When HfZnF6 (Fm-3m, No. 225) (on the lattice of NiHfF6) is calculated with DFT (PBE), the calculated smallest direct gap is 6.836 eV. When In3Al2BN6 (Cm) (on the lattice of Ga3Al2BN6) is calculated with optB88-vdW, the calculated smallest direct gap is 1.599 eV. We ran rev-vdW-DF2 on GeSb2SeTe3 (Cm) (-1% biaxial strain in the (010) plane) (remark: doubtful: the gap is so narrow that the bands may be crossed or inverted) and found that its calculated smallest direct gap is 0.137 eV. We ran DFT (PBEsol) on monoclinic CaC2-III and found that its calculated smallest direct gap is 2.578 eV. When Zn5MgO6 (P31m, No. 157) (-1% biaxial strain in the (10-10) plane) is calculated with DFT (PBE), the calculated smallest direct gap is 1.142 eV. When YLi3Br6 (Fm-3m, No. 225) is calculated with MS2, the calculated smallest direct gap is 3.483 eV. We ran DFT (PBE) on BaAl2TiO6 (P4/mmm) (on the lattice of SrAl2TiO6) and found that its calculated smallest direct gap is 0.970 eV. When GaInS3 (C2/m, No. 12) is calculated with HSE06@PBE, the calculated smallest direct gap is 1.082 eV. Experiment gives GaInS3 (P61) a band gap of 2.73 eV (imaging spectroscopic ellipsometry).